formula & space group & case & measured & method & remark & result \\
\hline
ZrTi2C3 & Immm & +2.4% shear strain between [100] and [001] & - & MS2 & - & mean density of states in a window of roughly ±0.2 eV centred on E_F 0.138 states/eV per atom \\
Nb2Ti3V4 & P-3m1 & under biaxial strain of +2% in the (0001) plane & - & HISS & - & mean density of states in a window of roughly ±0.2 eV centred on E_F 0.517 states/eV per atom; E_strained − E_unstrained 13.46 meV atom⁻¹; average of the two in-plane principal stresses (tension taken as positive) 6.656 GPa \\
LaNiO3 & R-3c & -1.2% [1-100] uniaxial strain & - & DFT-LDA & doubtful: the average over energy may be far from the value at the Fermi level itself, and can even change the other way & mean density of states in a window of roughly ±0.2 eV centred on E_F 0.412 states/eV per atom \\
IrCu4Al5 & C2/m & - & - & HISS & - & mean density of states in a window of roughly ±0.2 eV centred on E_F 0.215 states/eV per atom \\
Ga5RuU & P4/mmm & - & - & LDA (VWN) & not the ground state & mean density of states in a window of roughly ±0.2 eV centred on E_F 0.898 states/eV per atom; spin polarization near the Fermi level 1.97 %; largest on-site spin moment 1.171 μB \\
BaGa5Ru2 & Immm & - & - & vdW-DF2 & - & mean density of states in a window of roughly ±0.2 eV centred on E_F 0.569 states/eV per atom \\
Mo2O6TiV & R3 & +2% [0001] uniaxial strain, lateral dimensions fixed & - & GGA-PBEsol & doubtful & mean density of states in a window of roughly ±0.2 eV centred on E_F 0.536 states/eV per atom; spin polarization near the Fermi level -39.34 %; largest on-site spin moment 1.038 μB; E_strained − E_unstrained 5.258 meV atom⁻¹; uniaxial stress σ (positive in tension) 8.542 GPa \\
Cu5Ni & Cmmm & at 2.5 gigapascals & - & vdW-DF2 & - & mean density of states in a window of roughly ±0.2 eV centred on E_F 0.380 states/eV per atom \\
MnB & Cmcm & -0.8% biaxial strain in the (010) plane & - & HSE & - & mean density of states in a window of roughly ±0.2 eV centred on E_F 0.271 states/eV per atom; spin polarization near the Fermi level 1.07 %; largest on-site spin moment 2.590 μB \\
AsCrRh & P-62m & spin-parallel state & AsCrRh (P-62m): ordered moment 2.21 μB (for Cr, 3.5 K, neutron powder diffraction) & SOGGA11 & - & mean density of states in a window of roughly ±0.2 eV centred on E_F 0.795 states/eV per atom; spin polarization near the Fermi level 46.79 %; largest on-site spin moment 3.367 μB \\
MoB (molybdenum monoboride) & I41/amd & - & - & optB88-vdW & - & mean density of states in a window of roughly ±0.2 eV centred on E_F 0.336 states/eV per atom \\
HfNbO6Pb2 & I4mm & - & - & r²SCAN & - & mean density of states in a window of roughly ±0.2 eV centred on E_F 0.431 states/eV per atom; E − E(P4/mmm) -0.17 meV atom⁻¹ \\
Ni5Si & P-62m & - & - & mBEEF & - & mean density of states in a window of roughly ±0.2 eV centred on E_F 1.189 states/eV per atom \\
BFe6Si2 & P-62m & - & - & AM05 & - & mean density of states in a window of roughly ±0.2 eV centred on E_F 0.593 states/eV per atom; spin polarization near the Fermi level -39.59 %; largest on-site spin moment 2.198 μB \\
MnOs6Ga & P-6m2 & - & - & r²SCAN & - & mean density of states in a window of roughly ±0.2 eV centred on E_F 1.008 states/eV per atom \\
CoIn2 & Fm-3m & - & - & AM05 & - & mean density of states in a window of roughly ±0.2 eV centred on E_F 0.782 states/eV per atom; mean Fermi speed 5.272 10⁵ m/s \\